DFT results

zinc(II) oxide, (0001) plane strained biaxially by +2.4% by DFT (PBEsol) => electron effective mass 0.14 m_e [experiment: unstrained ZnO (hexagonal, P63mc): electron mass 0.27 m_e (300 K)]
wurtzite AlN [P63mc], -1% biaxial strain in the (0001) plane by DFT (PBEsol) => electron effective mass 0.30 m_e
zinc-blende SiGe [F4̄3m, no. 216], P = 0.5 GPa by GFN1-xTB (tight binding) => electron effective mass 0.30 m_e
wurtzite ZnS [P63mc], -3% biaxial strain in the (11-20) plane, other dimensions held by DFT (r2SCAN) => electron effective mass 0.21 m_e [experiment: unstrained ZnS (P63mc): electron mass 0.28 m_e (experimental value quoted from Madelung's 1992 compilation)]
GeSiC₂ [P4̄m2, no. 115], under uniaxial strain of +1% in the [001] direction, other dimensions fixed by DFT (PBEsol) => electron effective mass 0.30 m_e
CdMg2N2 [P-3m1] by DFT (PBEsol) => electron effective mass 0.10 m_e
Ba4Se3S [Pm-3m] by PBE+D3(BJ) => electron effective mass 0.37 m_e
Ruddlesden-Popper strontium orthotitanate, (001)-plane biaxial strain: -3%, cell clamped out of plane by DFT (PBE) (remark: doubtful) => electron effective mass 0.56 m_e
CaAlSiH [P3m1], -3% biaxial strain in the (0001) plane, other dimensions held by PBEsol+D3 (remark: doubtful: the gap is so narrow that the bands may be inverted) => electron effective mass 0.41 m_e
3C-silicon carbide [F4̄3m, no. 216], P = 20 GPa by DFT (PBE) => electron effective mass 0.29 m_e [experiment: SiC (3C, F-43m) at ambient pressure: electron mass 0.32 m_e (conductivity)]
defect chalcopyrite mercury thiogallate by WC => electron effective mass 0.19 m_e
CdPbS₂ [P4̄m2, no. 115] by DFT (LDA) => electron effective mass 0.34 m_e
silicon disulfide [P3₂21, no. 154] by DFT (LDA) => electron effective mass 0.50 m_e
zinc-blende boron nitride, (110) plane strained biaxially by -3% by GLLB-SC => electron effective mass 0.39 m_e
zinc telluride, (110)-plane biaxial strain: -1.5%, cell clamped out of plane by rSCAN => electron effective mass 0.12 m_e [experiment: unstrained ZnTe (cubic, F-43m): electron mass 0.122 m_e]
smithsonite (zinc carbonate) [R3̄c, no. 167] by GLLB-SC => electron effective mass 0.71 m_e